First-principles data

When P4O6 (P21/m) is measured, the volume is 16.60 Å³/atom (diffraction). r2SCAN+rVV10 gives phosphorus trioxide (P4O6) (P21/m, No. 11) an average volume per atom of 14.9 Å³/atom.
r2SCAN predicts that Sr2AgZn4Ga3 (P-4m2) has a volume-specific absorption cross-section σ_abs/V of a small sphere in H₂O (400–700 nm) of 20 μm²/μm³ and a volume-specific absorption cross-section σ_abs/V of a small sphere in H₂O (700–1350 nm) of 5.3 μm²/μm³.
r2SCAN predicts that antiperovskite Ca3SnN has a Ca 3d partial density of states at the Fermi level per eV per Ca atom of 0.35, a Sn 5s partial density of states at the Fermi level per eV per Sn atom of 0.007, a Sn 5p partial density of states at the Fermi level per eV per Sn atom of 1.62 and a N 2p partial density of states at the Fermi level per eV per N atom of 0.28.
r2SCAN+rVV10 predicts that FrCdCmTe3 (Cmcm) has a maximum local spin magnetic moment μ_spin within a sphere of 6.84 μ_B and a relative energy of the lowest-lying non-altermagnetic spin structure (lowest altermagnet taken as zero) of -3.5 meV per magnetic atom.
r2SCAN+U predicts that K3Mn2Cl2F5 (I4/mmm, No. 139) has an occupation n_3p per K atom of 6.0, a band center ε_3p − E_VBM of occupied K states of -12.14 eV, an occupation n_3d per Mn atom of 5.2, a band center ε_3d − E_VBM of occupied Mn states of -1.77 eV, an occupation n_3p per Cl atom of 5.7 and a band center ε_3p − E_VBM of occupied Cl states of -2.08 eV.
r2SCAN predicts that MgNiCuZn (F-43m, No. 216) has a wavelength at the reflectance minimum of 420 nm and a dip reflectance of 47 %.
r2SCAN gives Rb3Pb2PaO6 (P-3m1) a calculated energy gap of 3.10 eV.
r2SCAN+rVV10 gives La2GeTe (R3m, No. 160) a ΔE(VB1–VB2) of 0.24 eV.
r2SCAN gives Sc4MnGa3 (R-3m) an average QTAIM charge of Sc of 1.37 e, an average QTAIM charge of Mn of -0.77 e and an average QTAIM charge of Ga of -1.57 e.
r2SCAN predicts that Fe2Pt6Au (C2/m, No. 12) has a net spin moment of 0.95 Bohr magnetons per atom.
r2SCAN predicts that Ti3N2 (P-3m1, No. 164) has an average QTAIM charge of Ti of 1.26 e and an average QTAIM charge of N of -1.89 e.
r2SCAN predicts that ScNbCoRu (P4mm, No. 99) has a CIE 1976 lightness of 78, an a* value of -2, a b* (CIELAB color) of -1 and a chroma C* of 2.